- In (P63/m): BEEF-vdW theoretical band gap 0.00 eV [experiment: In (I4/mmm): band gap = 0 eV (a metal, no gap)]
- rhombohedral Au12 In6 Pd1 (#148): hybrid DFT (HSE06) theoretical band gap 0.00 eV